With PBEsol, we obtain for La<sub>2</sub>GaSi<sub>5</sub> (Amm2) a mean atomic volume of 19.5 Å³/atom.

Calculations on ordered Mg<sub>0.2</sub>Cd<sub>0.8</sub>Se (I-4) with PBEsol yield a mean atomic volume of 27.7 Å³/atom.

With PET-OMat-S (machine-learned potential), we obtain for ordered Al<sub>0.5</sub>Ga<sub>0.5</sub>P<sub>0.75</sub>Sb<sub>0.25</sub> (Cm) a mean atomic volume of 22.9 Å³/atom.

Calculations on CaCrF<sub>5</sub> (C2/c) with r2SCAN yield a mean atomic volume of 14.2 Å³/atom. In experiments on it, the volume is 14.11 Å³/atom (diffraction).

With MACE-MPA-0 (machine-learned potential), we obtain for Sr<sub>2</sub>Sn<sub>3</sub>O<sub>8</sub> (C2/m) a mean atomic volume of 15.4 Å³/atom.

Calculations on Ga<sub>2</sub>AlAs<sub>3</sub> (Cc) with HSE06 yield a mean atomic volume of 22.9 Å³/atom.

With PET-MAD-S 1.6 (machine-learned potential), we obtain for HfZrSn (P4/nmm) a mean atomic volume of 22.8 Å³/atom.

Calculations on Ca<sub>4</sub>Pt<sub>2</sub>Pd (R-3m) with HISS+SOC yield a mean atomic volume of 24.5 Å³/atom.